wurtzite BeO (P63mc) (+2.4% uniaxial strain along [1-100]) was studied in HSE06, where its calculated minimum direct band gap equals 9.322 eV. When unstrained BeO (P63mc) is measured, the band gap is 10.59 eV (ground-state structure, not zinc-blende; at Γ). KTaO3 (Pm-3m) (+1.5% biaxial strain in the (110) plane) was studied in PBEsol, where its atomic volume equals 13.0 Å³/atom. Experimentally, unstrained KTaO3 (Pm-3m) has a volume of 12.69 Å³/atom (298 K, diffraction). Within r2SCAN, ordered Zn$_{0.5}$Cd$_{0.5}$SnO$_{3}$ (R3, rhombohedral) is found to have a crystallographic density D$_{x}$ of 7.158 g cm⁻³, a mean NN distance of 2.057 Å, a lattice constant a of 5.400 Å, a lattice parameter c of 14.09 Å, a mean separation ⟨d⟩ between zinc and its 3 closest neighbors of 2.050 Å and a mean separation ⟨d⟩ between cadmium and its 3 closest neighbors of 2.169 Å. Within TASK, Pd$_{2}$Pt$_{2}$Al (C2/m, monoclinic) (same cell size and shape as Ni$_{2}$Pt$_{2}$Al) is found to have a density of states N(E) averaged over approximately E$_{F}$ ± 0.2 eV of 0.638 states/eV per atom. ordered Cd$_{0.5}$Hg$_{0.5}$Se$_{0.25}$S$_{0.75}$ (C2, monoclinic) was studied in r2SCAN, where its harmonic mean of the directional hole effective masses equals 0.164 m_e, its maximum zone-centre phonon frequency ω$_{max}$ of the modelled cell equals 276.3 cm^-1 and its CdHgSe$_{2}$–CdHgS$_{2}$ mixing energy (I$\bar{4}$2d endmembers as reference) equals 2.768 meV/atom. Zr2As (I4/mmm) (at 8 GPa) was studied in LDA, where its atomic volume equals 17.8 Å³/atom. HfTiAsP (P-6m2) was studied in MACE-MPA-0 (machine-learned potential), where its lowest zone-center optical phonon frequency (negative if imaginary) equals 79.59 cm^-1. In$_{5}$N$_{4}$P (R3m, rhombohedral) (ε_[0001] = -2.25%, uniaxial) was studied in r2SCAN, where its atomic volume equals 17.2 Å³/atom. Mg3Zn2Se5 (I-4m2) was studied in SCAN, where its calculated minimum direct band gap equals 2.515 eV. Within r2SCAN, LaV$_{2}$Si$_{2}$C (P4/mmm, tetragonal) is found to have an atomic volume of 15.4 Å³/atom. Within HSE06, RbKLaYO$_{4}$ (P2/m, monoclinic) is found to have a maximum zone-centre phonon frequency ω$_{max}$ of the modelled cell of 490.2 cm^-1 and a K$_{2}$LaYO$_{4}$–Rb$_{2}$LaYO$_{4}$ mixing energy (P2/m endmembers as reference) of 0.232 meV/atom. Within MACE-MPA-0 (machine-learned potential), Ta3Ni (Pm-3n) (on the lattice of Ta3Pd) is found to have a lowest zone-center optical phonon frequency (negative if imaginary) of 73.66 cm^-1.